{"formula": "W2MoSi6", "sg": "Fmmm", "xc": "HISS", "calculated energy band gap [eV]": 0.0}
{"formula": "monoclinic InAl2P2Sb", "sg": "Cm", "xc": "r2SCAN", "remark": "without LO-TO splitting", "maximum zone-center phonon frequency (no LO-TO splitting) [cm⁻¹]": 435}
{"formula": "tetragonal Ca3W2N6", "sg": "I4/mmm", "case": "(001) biaxial strain, ε∥ = -3.6%, ε⊥ = 0", "xc": "MS2", "DOS within ~0.4 eV of EF [states/eV per atom]": 0.091}
{"formula": "Cd2Ga2O5", "sg": "R3m", "xc": "PBEsol", "calculated energy band gap [eV]": 0.0}
{"formula": "tetragonal HfRhCuSi2", "sg": "I-4m2", "xc": "PBEsol", "basal-plane ρλ [10⁻¹⁶ Ω m²]": 16.98, "c-axis resistivity scaling figure of merit (ρ0λ) [10⁻¹⁶ Ω m²]": 16.23, "isotropic Poisson ratio (VRH)": 0.338, "aggregate compressional wave velocity VP [km/s]": 5.451, "transverse elastic wave velocity in the polycrystal [km/s]": 2.697, "Debye temperature from elastic constants [K]": 371.0}
{"formula": "tetragonal ScNb4Cu", "sg": "P4/mmm", "case": "at the lattice parameters of ScZr4Cu", "xc": "r2SCAN", "c-axis resistivity scaling figure of merit (ρ0λ) [10⁻¹⁶ Ω m²]": 17.45}
{"formula": "tetragonal Sc3CuIn2", "sg": "P4/mmm", "xc": "HSE06", "calculated energy band gap [eV]": 0.0}
{"formula": "monoclinic ordered Cd0.2Hg0.2Zn0.6S0.6Te0.4", "sg": "Cm", "xc": "MACE-MPA-0+D3(BJ) (machine-learned potential)", "E_f [eV per atom]": -0.5}
{"formula": "monoclinic Cd5ZnTe3SSe2", "sg": "Cm", "xc": "PBEsol", "mean atomic volume [Å3/atom]": 29}
{"formula": "tetragonal Y2BiO2", "sg": "I4/mmm", "case": "+2.4% (100) biaxial strain", "xc": "PBEsol", "lowest optical phonon frequency at Γ (imaginary shown as negative) [cm⁻¹]": 53.71}
{"formula": "cubic Ba4PoTe3", "sg": "Pm-3m", "xc": "r²SCAN+D4", "static relative permittivity": 12}
{"formula": "orthorhombic Cs2CdBr", "sg": "Cmcm", "xc": "optB88-vdW", "mean atomic volume [Å3/atom]": 52}
{"formula": "rhombohedral In4AsBi3", "sg": "R3m", "xc": "rVV10", "DOS within ~0.2 eV of EF [states/eV per atom]": 0.126}
{"formula": "tetragonal LiIn2SbTe2", "sg": "I-4m2", "xc": "PBEsol+D3(BJ)", "mean atomic volume [Å3/atom]": 31}
{"formula": "monoclinic MgBe2SeS2", "sg": "Cc", "xc": "TPSSh", "calculated energy band gap [eV]": 3.6}
{"formula": "wurtzite magnesium telluride", "case": "uniaxial strain ∥ [11-20]: -3%", "xc": "r2SCAN", "lowest optical phonon frequency at Γ (imaginary shown as negative) [cm⁻¹]": 39.41, "average high-frequency dielectric constant": 4.968, "directionally averaged long-wavelength refractive index": 2.229}
{"formula": "tetragonal BaPbNb2N2O4", "sg": "I4mm", "xc": "LAK", "remark": "doubtful: it includes the strain energy of another functional's geometry", "energy of mixing ΔE_mix (reference states: PbNbNO2 and BaNbNO2, both in space group I4cm) [meV/atom]": -4.602}
{"formula": "LiSe", "sg": "Immm", "xc": "r2SCAN", "DOS within ~0.2 eV of EF [states/eV per atom]": 0.266, "average Fermi velocity [10⁵ m/s]": 8.478}
{"formula": "tetragonal Fr2CaH4", "sg": "I4/mmm", "xc": "AM05+SOC", "calculated min. direct gap [eV]": 2.541}
{"formula": "rhombohedral BaMgAg2", "sg": "R-3m", "xc": "HSE03", "remark": "without LO-TO splitting", "maximum zone-center phonon frequency (no LO-TO splitting) [cm⁻¹]": 219}
{"formula": "orthorhombic ordered In0.75Ga0.25Sb0.25As0.75", "sg": "Amm2", "xc": "r2SCAN", "remark": "without LO-TO splitting", "maximum zone-center phonon frequency (no LO-TO splitting) [cm⁻¹]": 231}
{"formula": "tetragonal LaCu2Zn2B", "sg": "P4/mmm", "xc": "HSE06", "DOS within ~0.2 eV of EF [states/eV per atom]": 0.499}
{"formula": "cubic CdRh2In", "sg": "Fm-3m", "xc": "PBEsol+DMFT", "maximum PM-phase persistent d-shell moment [Bohr magnetons]": 0.061, "highest instantaneous on-site magnetic moment of the d electrons [Bohr magnetons]": 1.116, "quasiparticle mass enhancement": 1.174}
{"formula": "monoclinic Pb3HgSn2S6", "sg": "C2/m", "xc": "PBEsol", "GH [GPa]": 22.28, "modulus of elasticity (Hill average) [GPa]": 57.51, "isotropic Poisson ratio (VRH)": 0.290, "aggregate compressional wave velocity VP [km/s]": 3.273, "transverse elastic wave velocity in the polycrystal [km/s]": 1.779}
{"formula": "monoclinic ordered In0.25Ga0.5Al0.25P", "sg": "C2/m", "xc": "LDA", "E_f [eV per atom]": -0.1}
{"formula": "ε-Fe2N-type divanadium carbide", "xc": "AM05", "E_f [eV per atom]": -0.5, "measured": "V2C (phase not stated): formation enthalpy -147.5 kJ/mol, or -0.5096 eV/atom (298 K)"}
{"formula": "Ta2O5", "sg": "Cmmm", "case": "+0.8% biaxial strain in the (010) plane", "xc": "PBEsol", "average high-frequency dielectric constant": 5.472, "directionally averaged long-wavelength refractive index": 2.339, "measured": "unstrained Ta2O5 (phase not stated): electronic permittivity 4.8, refractive index 2.24 (single crystal, at 514.5 nm)"}
{"formula": "trigonal ordered TiS0.4Se1.2Te0.4", "sg": "P3m1", "xc": "r²SCAN+rVV10", "mean atomic volume [Å3/atom]": 23}
{"formula": "triclinic CuNb2S5O", "sg": "P1", "case": "uniaxial strain ∥ [010]: +4.5%, transverse dimensions constant", "xc": "PBEsol+U", "DOS within ~0.2 eV of EF [states/eV per atom]": 0.304}
{"formula": "hexagonal sodium iodate", "sg": "P63", "xc": "PBEsol", "mean atomic volume [Å3/atom]": 16, "measured": "NaIO3 (Pna21): volume 14.94 Å³/atom (diffraction)"}
{"formula": "Mn2FeHf3Sb6", "sg": "P-31m", "xc": "HSE06", "mean atomic volume [Å3/atom]": 24}
{"formula": "monoclinic La2CrMoO8", "sg": "C2", "case": "uniaxial strain ∥ [001]: +3%", "xc": "PBEsol", "mean atomic volume [Å3/atom]": 13}